Computed values

| Crystal | Space group | Case | Method | Remark | Result | experimental value |
|---|---|---|---|---|---|---|
| Cd3ZnS3Te | #156 | biaxial ε∥ = -3%, (0001) plane | Stillinger-Weber (force field) | without LO-TO splitting | highest-frequency Γ mode without LO–TO splitting 443 cm-1 | - |
| R-Nb2O5 | - | ε_[010] = -2%, uniaxial | DFT-r2SCAN | - | low-frequency dielectric constant 19.1 | unstrained Nb2O5 (amorphous): static permittivity 40 |
| InGa2Al2As5 | I-4m2 | +3% uniaxial strain along [110] | GFN1-xTB (tight binding) | - | lowest zone-centre optic mode frequency (negative when imaginary) 30.00 cm-1 | - |
| CdBiSbF8 | #8 | - | HSE06+D3(BJ) | - | theoretical bandgap 5.44 eV | - |
| InAuNiSn | #156 | biaxial ε∥ = +0.75%, (11-20) plane | DFT-r2SCAN | - | density of electronic states g(E) within roughly 0.2 eV on either side of the Fermi level 0.497 states/eV per atom; average Fermi velocity 7.724 10⁵ m/s; directionally averaged bare plasma frequency 6.988 eV; bulk resistivity × MFP, directional mean 9.211 10⁻¹⁶ Ω m²; mean in-plane stress (negative in compression) 0.936 GPa | - |
| PbTiO3 | #11 | - | DFT-PBEsol | - | lowest zone-centre optic mode frequency (negative when imaginary) 43.91 cm-1; average ε∞ 5.461; long-wavelength index of refraction (isotropic average) 2.337 | PbTiO3 (P4mm): electronic permittivity 6.25, refractive index 2.668 (ceramic, at 633 nm, 300 K, ellipsometry) |
| ZrNb3S8 | #164 | - | HSE06+D3(BJ) | - | incompressibility 57 GPa | - |
| Al2NP | #160 | (0001) plane strained biaxially by -4.5%, remaining dimensions unchanged | N12 | - | elastic strain energy 48.43 meV/atom; mean in-plane stress (negative in compression) -12.63 GPa | - |
| InGa2P2Sb | Cm | - | PET-OMAD-S (machine-learned potential) | - | lowest zone-centre optic mode frequency (negative when imaginary) 58.50 cm-1; lattice thermal conductivity at room temperature, averaged over x, y and z 18.68 W m⁻¹ K⁻¹; mean κ_lat of the monoisotopic crystal at room temperature 19.02 W m⁻¹ K⁻¹ | - |
| HfNiCuIn | #216 | - | DFT-PBEsol | - | incompressibility 151 GPa | - |
| Na2InAsI6 | #146 | - | PET-OMAD-S (machine-learned potential) | - | volume per atom 37.9 Å3/atom | - |
| NaZnSH | #166 | - | optB88-vdW | - | formation enthalpy -0.75 eV atom⁻¹ | - |
| NaLiTeO4 | #82 | ε_[110] = +0.8%, uniaxial | B3LYP | - | theoretical bandgap 4.88 eV | - |
| Ag2ScInS4 | #82 | - | DFT-HSE06 | - | formation enthalpy -0.93 eV atom⁻¹ | - |
| Zr3PdPt2Zn3In3 | #44 | external pressure of 5 GPa | DFT-HSE06 | - | theoretical bandgap 0.00 eV | - |
| Sc6BiAs2Se3 | C2/m | - | PET-OMat-S (machine-learned potential) | - | incompressibility 76 GPa | - |
| MgSc2Ga | P4/mmm | - | LAK | - | volume per atom 20.9 Å3/atom | - |
| Cu3TaS2Te2 | #35 | external pressure of 4 GPa | DFT-r2SCAN | - | maximum distance from S to its first-shell neighbors 2.318 Å; volume change -8.155 % | - |
| PtTe | #63 | - | DFT-r2SCAN | - | ρ(300 K) 11.4 μΩ·cm | - |
| ordered MgS0.6Se0.4 | #8 | biaxial ε∥ = +2.4%, (001) plane | r2SCAN+rVV10 | - | theoretical lowest direct band-gap energy E_dir 3.450 eV | - |
| Na4H3F | #139 | - | DFT-HSE06 | - | volume per atom 13.4 Å3/atom | - |
| Co3PtN | #221 | - | vdW-DF-cx | - | total magnetic moment per atom 1.00 μB per atom | - |
| Mo6RhCu | Pm-3 | - | DFT-HSE06 | doubtful: it includes the strain energy of another functional's geometry | formation enthalpy 0.15 eV atom⁻¹ | - |
| VSeBr | #11 | external pressure of 4 GPa | HSE06+D3 | - | largest atomic spin magnetic moment 2.083 μ_B | - |
| Ca2MoO5 | #5 | external pressure of 9 GPa | DFT-HSE06 | without LO-TO splitting | highest-frequency Γ mode without LO–TO splitting 868 cm-1 | - |
| V2CSn | P63/mmc | on the lattice of V2CGe | DFT-PBEsol | - | density of electronic states g(E) within roughly 0.2 eV on either side of the Fermi level 0.602 states/eV per atom | - |
| CsMg4PAs2 | #123 | biaxial ε∥ = -1%, (100) plane | r2SCAN+SOC | - | volume per atom 25.9 Å3/atom | - |
| CaF2-type CrO2 | - | - | DFT (LDA) | without LO-TO splitting | highest-frequency Γ mode without LO–TO splitting 630 cm-1 | CrO2 (P42/mnm): highest zone-centre phonon 682 cm⁻¹ (polarized Raman spectroscopy) |
| Sb3AlN3P | #156 | - | DFT (LDA) | doubtful: it includes the strain energy of another functional's geometry | formation enthalpy 0.25 eV atom⁻¹ | - |
| Lu3InC2F4 | Cm | - | LC-ωPBE | - | theoretical lowest direct band-gap energy E_dir 7.053 eV | - |
| PtNiGeSi | #26 | - | OFR2 | - | volume per atom 14.1 Å3/atom | - |
| CdSnSTe | #8 | - | DFT-PBEsol | - | formation enthalpy -0.32 eV atom⁻¹ | - |